Computed values

| Crystal | Symmetry | Case | Method | Remark | Result | experiment |
|---|---|---|---|---|---|---|
| In1 La2 Rh2 (100) surface | P4/mbm | 11.4 Å thick | DFT-PBEsol | - | surface energy σ 1.2 J/m2 | - |
| Fe2 Mg1 | P6$_{3}$/mmc | - | r2SCAN+rVV10 | - | average DOS within approximately ±0.4 eV of the Fermi level 0.675 states/eV per atom; spin polarization around the Fermi energy -50.44 %; maximum site-projected spin moment 2.738 Bohr magnetons | - |
| ScCrO4 | I41/amd | (110) surface, 7.2 Å film | DFT-r2SCAN | - | average DOS within approximately ±0.2 eV of the Fermi level 0.309 states/eV per atom; spin polarization around the Fermi energy 100 %; maximum site-projected spin moment 1.527 Bohr magnetons | - |
| Sr3MgO | Pm-3m | F substituting for O, 1 in 8 | DFT (LDA) | doubtful: it includes the strain energy of another functional's geometry | substitution energy E$_{sub}$ 0.1 eV | - |
| lisiguangite (CuPtBiS$_{3}$) | - | (001) surface plane, 12.5 Å thick | r2SCAN+D3(BJ)-ATM+SOC | - | E$_{vac}$ − E$_{CBM}$ 4.3 eV | - |
| Hf1 Mg1 Sn2 | R$\bar{3}$m | - | HISS | - | computed band gap 0.0 eV | - |
| Ca1 Te3 Y2 (010) surface | Immm | 9.2 Å thick | DFT-r2SCAN | - | average DOS within approximately ±0.2 eV of the Fermi level 0.484 states/eV per atom | - |
| As3 Y2 Zr1 (110) surface | I4/mmm | 5.6 Å thick | HSEsol | - | electron work function 3.5 eV | - |
| ordered InP$_{0.25}$Sb$_{0.75}$ (11$\bar{2}$0) surface | R3m | 9.0 Å thick | r2SCAN+D3(BJ) | - | VBM depth below vacuum 4.9 eV | - |
| PdAuAl4 | P4/mmm | (101) surface, 13.7 Å film | TM | doubtful: it includes the strain energy of another functional's geometry | surface energy σ 1.4 J/m2 | - |
| Ag1 Al1 Zr1 (10$\bar{1}$0) surface | P$\bar{6}$2m | 11.7 Å thick | DFT-r2SCAN | - | average DOS within approximately ±0.2 eV of the Fermi level 0.752 states/eV per atom | - |
| CsVP2S7 | C2 | neutral S-on-P antisite, 33-atom cell | r2SCAN+D3(BJ) | - | total spin magnetic moment of the cell 5 Bohr magnetons; maximum site-projected spin moment 1.796 Bohr magnetons | - |
| Ga2TeSe | Pnma | - | HSE06+D3 | - | computed min. direct gap 1.388 eV; m$_{h}$* (harmonic average over directions) 0.320 m_0 | GaTe0.5Se0.5 (alloy, monoclinic, C2/m): band gap 1.8 eV (nanostructure, photoluminescence) |
| Al1 As1 Ga1 N1 | P222$_{1}$ | neutral Ga monovacancy (V$_{Ga}$), 32-atom simulation cell, with respect to the elemental phases | DFT-PBEsol | - | defect formation energy 0.9 eV | - |
| Mn1 Ni2 Zn1 (100) surface | I4/mmm | 7.5 Å thick | DFT-HSE06 | - | computed band gap 0.0 eV | - |
| ordered In$_{0.625}$Ga$_{0.375}$P$_{0.375}$As$_{0.625}$ | Pmm2 | neutral As monovacancy (V$_{As}$) (site 4 of 4), supercell of 32 atoms | DSH | - | computed largest energy gap near the Fermi level 0.563 eV; computed highest occupied to lowest unoccupied eigenvalue gap 0.000 eV | - |
| Rb3MnH5 | I4/mcm | neutral Mn vacancy, 36-atom cell, from the pure elements | DFT-r2SCAN | not the ground state; doubtful: the cell, or its vacuum, may be too small for this result | defect formation energy 1.3 eV | - |
| Ca1 Pd2 Zn2 | P4/mbm | Pd-site In (In$_{Pd}$), site fraction 1/12 | DFT-HSE06 | doubtful | substitution energy E$_{sub}$ 1.7 eV | - |
| Ir4Rh3 | I4/mmm | - | DFT-PBEsol | - | lowest zone-center optical phonon frequency (negative if imaginary) 71.56 cm^-1 | - |
| Br2 Cl1 Y1 | C2/m | - | rVV10 | without LO-TO splitting | maximum zone-center phonon frequency (no LO-TO splitting) 253 cm^-1 | - |
| P2 Pd1 Si3 | P1 | - | PET-MAD-S 1.6 (machine-learned potential) | - | B$_{0}$ 107 GPa | - |
| Ta2 W5 (0001) surface | R$\bar{3}$m | 12.9 Å thick | DFT-PBEsol | - | electron work function 4.2 eV | - |
| Bi1 Sb1 Se1 Te2 | - | ultrathin sheet | PBEsol+D3 | - | E$_{vac}$ − E$_{CBM}$ 4.6 eV | - |
| B2 C2 Sr1 | I4/mcm | - | HLE17 | - | m$_{e}$* 0.99 m_0 | - |
| Ge1 Se1 | Imm2 | - | PET-OMat-S (machine-learned potential) | - | formation enthalpy -0.2 eV atom⁻¹ | Ge1 Se1 (Pnma): formation enthalpy -50.3 kJ/mol (298.15 K, fluorine combustion calorimetry) |
| ordered Hf$_{0.5}$Zr$_{0.5}$S$_{3}$ | Pm | - | DD-PBE0 | - | computed band gap 1.9 eV | - |
| Eu1 Ru2 Si2 | I4/mmm | - | DFT-HSE06 | - | average DOS within approximately ±0.4 eV of the Fermi level 0.341 states/eV per atom; spin polarization around the Fermi energy 40.77 %; maximum site-projected spin moment 6.934 Bohr magnetons | - |
| Mo1 O5 Sr2 | C2/m | Sr-site Y (Y$_{Sr}$) (6-fold site), site fraction 1/8 | DFT-PBEsol | - | total spin magnetic moment of the cell 1 Bohr magnetons; maximum site-projected spin moment 0.245 Bohr magnetons | - |
| Al3 As2 B1 N1 P1 | Cm | - | DFT-r2SCAN | - | mass per unit volume 3.582 g/cm^3; avg. NN distance r$_{NN}$ 2.008 angstrom; P–neighbour distance averaged over the 3 closest atoms 2.201 angstrom; As–neighbour distance averaged over the 3 closest atoms 2.318 angstrom | - |
| Al4 Co1 Pt1 Ru2 | Cmmm | neutral Al-on-Ru antisite (Al$_{Ru}$), 32-atom simulation cell, with respect to the elemental phases | DFT-r2SCAN | - | defect formation energy 1.1 eV | - |
| Au7AgIn2Sn2 | C2/m | Sb substituting for Sn, 1 in 4 | HSE12 | doubtful | average DOS within approximately ±0.4 eV of the Fermi level 0.265 states/eV per atom | - |
| Co2 Sb2 Sr1 | I4/mmm | - | r2SCAN+rVV10 | - | average DOS within approximately ±0.2 eV of the Fermi level 0.465 states/eV per atom; spin polarization around the Fermi energy -5.93 %; maximum site-projected spin moment 1.017 Bohr magnetons | - |